Simulation summary

Formula & Symmetry & experimental value & Theory & Remark & Formation energy [eV per atom] \\
\hline
Mo3Ni & Pm-3m & - & DFT-PBE & doubtful: it includes the strain energy of another functional's geometry & 0.12 \\
Sb2GaP2As & Imm2 & - & DFT-PBE & doubtful: it includes the strain energy of another functional's geometry & 0.06 \\
CoCuSn2 & Pmn21 & - & DFT-PBE & - & 0.04 \\
GaAl$_{2}$In$_{3}$N$_{3}$As$_{3}$ & Cm & - & DFT-PBE & - & -0.27 \\
NbHfCSi & R3m & - & DFT-PBEsol & - & -0.63 \\
Al$_{4}$NiCo & P4/nmm & - & WC & doubtful: it includes the strain energy of another functional's geometry & -0.38 \\
Fe4Co3Ni & Cmmm & - & PET-OMat-S (machine-learned potential) & - & -0.02 \\
TaNbC2 & P4/mmm & - & DFT-PBEsol & - & -0.66 \\
MoWTaP$_{3}$ & R3 & - & DFT-PBE & - & -0.66 \\
ordered Si$_{2.5}$Ge$_{0.5}$C$_{2}$ & P3m1 & - & DFT-PBEsol & - & -0.02 \\
Al$_{2}$CuO$_{4}$ & Fd$\bar{3}$m & formation enthalpy -1823 kJ/mol (298 K) & DFT (LDA) & doubtful: it includes the strain energy of another functional's geometry & -2.73 \\
TiSnPb$_{2}$O$_{6}$ & Pmm2 & - & DFT-PBE & doubtful: it includes the strain energy of another functional's geometry & -1.77 \\
beta-MoSi2 & P6222 & MoSi2 (tetragonal, I4/mmm): formation enthalpy -131.8 kJ/mol (298 K) & DFT (r2SCAN) & - & -0.44 \\
CrTaO4 & Pmn21 & - & DFT (r2SCAN) & doubtful: it includes the strain energy of another functional's geometry & -2.65 \\
NiSb & F-43m & NiSb (P63/mmc): formation enthalpy -70.6 kJ/mol, or -0.366 eV per atom (give or take 0.019, at 298 K, by direct synthesis calorimetry) & DFT-PBE & - & 0.18 \\
CdAg$_{2}$GeSe$_{4}$ & P1 & - & DFT-PBEsol & - & -0.25 \\